{"formula": "rhombohedral Bi", "sg": "R-3m", "case": "-0.5% biaxial strain in the (0001) plane", "xc": "r²SCAN", "volume [A^3/atom]": 36.6, "experiment": "unstrained Bi (R-3m): volume 35.38 Å³/atom (diffraction)"}
{"formula": "GaAl₂BN₄", "sg": "Cm", "xc": "MACE-MPA-0 (machine-learned potential)", "lowest q = 0 optical phonon frequency ν_opt (minus sign if imaginary) [cm⁻¹]": -135.1}